First-principles data

Compound, Space group, Case, measured, Theory, E_form [eV per atom]
NaPaRu8P24, Pm-3, -, -, DFT-r2SCAN, -0.65
Pd5SnTe2, I4/mmm, -, -, r²SCAN+rVV10, -0.45
Li2Mg4Pd4GeSb3, Cmm2, -, -, r²SCAN+rVV10, -0.62
calcite-type scandium orthoborate, -, -, -, r²SCAN+rVV10, -3.32
B2 RuAl, Pm-3m, -, "formation enthalpy = -124 kJ/mol (give or take 0.017, by direct synthesis calorimetry)", DFT-r2SCAN, -0.71
ZnTiWO6, P1, -, -, DFT-HSE06, -2.31
Pb2NiO4, P4122, -, -, r²SCAN+U, -1.13
Zr2O3S, No. 54, -, -, DFT-r2SCAN, -3.23
Ti3GeN, No. 63, -, -, DFT-r2SCAN, -1.26
indium(II) telluride, No. 194, -, InTe (I4/mcm): formation enthalpy = -17.2 kcal/mol (298 K), r²SCAN+rVV10, -0.38
Ba(BrO3)2, Pa-3, -, Ba(BrO3)2 (phase not stated): formation enthalpy = -752.66 kJ/mol (298 K), r²SCAN+rVV10, -0.71
CuPS, No. 169, -, -, r²SCAN+rVV10, -0.27
wolframite-type ScTaO4, P2/c, no spin, -, r²SCAN+U, -3.58
Cs3Rb6Tl3Re12Te29Se, R3, -, -, r²SCAN+rVV10, -0.48
Si2Te, No. 63, -, -, r²SCAN+rVV10, 0.00
K7GeO4(PO4), No. 4, -, -, DFT-HSE06, -1.92
CuAsTeSe, Pnma, -, -, DFT-HSE06, -0.09
Li2Nb4O11, No. 167, -, -, DFT-HSE06, -2.66
CuAg2Ge2Si3P6, No. 121, -, -, DFT-r2SCAN, -0.14
Ge5As4P25, No. 5, -, -, r²SCAN+rVV10, 0.00
NaLuMg6S8, No. 71, -, -, DFT-HSE06, -1.66
filled skutterudite LaFe4P12, -, -, -, DFT-r2SCAN, -0.56
ZnAl2SnN4, No. 82, -, -, DFT-r2SCAN, -0.85
Re2Os3Ag, No. 187, -, -, r²SCAN+rVV10, 0.08